orthorhombic NbMoO5 (niobium molybdenum oxide) (space group Amm2, orthorhombic) was studied in DFT (PBEsol), where its atomic volume equals 13 Å³ per atom.
Within MACE-MPA-0 (machine-learned potential), trigonal Al3N2P (space group P3m1, trigonal) is found to have a formation energy per atom of -1.0 eV atom⁻¹.
chalcopyrite-type zinc tin antimonide (P = 1 GPa) was studied in MACE-MPA-0 (machine-learned potential), where its wavenumber of the lowest-lying optical phonon at the Brillouin zone centre (negative if imaginary) equals 40.21 cm⁻¹.
orthorhombic Mg3ZnS4 (magnesium zinc sulfide) (space group Cmmm, orthorhombic) was studied in DFT (PBE), where its formation energy per atom equals -1.2 eV atom⁻¹.
Within DFT (PBE), tetragonal Ca-Mn-Pb compound CaMn2Pb2 (space group I4/mmm, tetragonal) (spins antiparallel between neighbouring (100) planes) is found to have a net spin moment of 0.0 μB per atom.
rhombohedral Cr2O3 (chromium(III) oxide) (space group R-3c, rhombohedral) (biaxially strained by +1% in the (11-20) plane) was studied in rigid-ion Morse (force field), where its atomic volume equals 10 Å³ per atom. Experiment gives unstrained Cr2O3 (R-3c) a volume of 9.62 Å³/atom (diffraction).
Within DFT (PBE), orthorhombic GeSc2Te4 (space group Cmme, orthorhombic) (remark: doubtful: it includes the strain energy of another functional's geometry) is found to have a total energy with respect to the I-4m2-ordered phase of 8.182 meV atom⁻¹.
3R-molybdenum diselenide was studied in optB88-vdW, where its hole effective mass (harmonic mean over directions) equals 0.987 m0. In experiments on MoSe2 (phase not stated), the hole mass is 0.67 m_e (monolayer, spin-resolved, lighter of two spin-split valence bands).